When In2PAs in Cm is calculated with DFT-PBE, the V/N is 28 Å³/atom.

When rhombohedral TiTaCN in R3m, No. 160 (under 2 GPa pressure) is calculated with SevenNet-l3i5 (machine-learned potential), the V/N is 10 Å³/atom.

We ran revTPSS on orthorhombic tridymite (silica) in C222₁, No. 20 and found that its theoretical band-gap energy is 5.9 eV. In experiments on SiO2 (P3221), the optical gap is 8.5 eV (the onset of absorption, not the exciton's peak, at 80 K, by optical absorption, on a single crystal).

When tetragonal Mo₂Ga₅ in P4/mbm, No. 127 is calculated with DFT-PBEsol, the electronic DOS in a window of about ±0.4 eV centered on the Fermi energy is 0.471 states/eV per atom.